Simulation summary

With DFT (LDA), we obtain for NaBiTeSe [P3m1] (P3m1 order with 17% unlike pairs) (remark: doubtful: it includes the strain energy of another functional's geometry) an energy relative to the P3m1 ordering with 33% unlike pairs of -2.500 meV/atom.
In experiments on NiO (Fm-3m), the ordered moment is 2 μB (for Ni, bulk). With LDA (VWN), we obtain for NiO [Fm-3m] (remark: not the ground state) a density of states within about 0.2 eV of the Fermi energy of 0.995 states/eV per atom, a mean Fermi speed of 3.992 10⁵ m/s and a largest local magnetic moment (spin contribution) of 0.000 μB.
In experiments on GeS2 (amorphous), the shear modulus is 6.06 GPa (glass, listed for glass transition range) and the Young's modulus is 20 GPa. Calculations on cubic GeS2 [Pa-3] with PBE+D3(BJ) yield a density of states within about 0.4 eV of the Fermi energy of 0.399 states/eV per atom, a Voigt–Reuss–Hill shear modulus of 21.69 GPa, a Hill-averaged Young's modulus of 59.92 GPa, an energy per atom referenced to the I-42d structure of 325.5 meV/atom and a Poisson's ratio (Voigt–Reuss–Hill average) of 0.382.
With B3LYP+D3(BJ)-ATM, we obtain for cubic In4Sb3P [P-43m] a calculated E_gap of 0.7 eV.
As measured, Fe2TeO6 (P42/mnm) has a = 4.606, c = 9.092 Å (diffraction). Calculations on tetragonal Fe2TeO6 [P42/mnm] with PBE+U yield a lattice constant a of 4.670 angstrom and a lattice parameter c of 9.212 angstrom.
Calculations on moncheite (PtTe2) (-1.5% (10-10) biaxial strain) with DFT (PBEsol) (remark: without LO-TO splitting) yield a highest-frequency Γ mode without LO–TO splitting of 179 cm-1.
With PET-OMat-S (machine-learned potential), we obtain for SnZn3Te4 [P4/mmm] a volume of 26 Å3/atom.
With DFT (PBE), we obtain for monoclinic WZr2TiSi4 [Pm] (using the HfZr2TiSi4 cell parameters) a density of states within about 0.2 eV of the Fermi energy of 0.580 states/eV per atom.
With PET-MAD-S 1.6+D3(BJ) (machine-learned potential), we obtain for rhombohedral LiYPCl [R3m] (+2.25% (0001) biaxial strain) a volume of 22 Å3/atom.
Calculations on In6As3SbP2 [P31m] with DFT (r2SCAN) yield a volume of 29 Å3/atom.
With HSE06@PBE, we obtain for HfSi4C5 [I-4] a calculated E_gap of 2.6 eV.
With revPBE, we obtain for SnSi3 [P-4m2] (+1.5% uniaxial strain along [110]) (remark: without LO-TO splitting) a highest-frequency Γ mode without LO–TO splitting of 432 cm-1.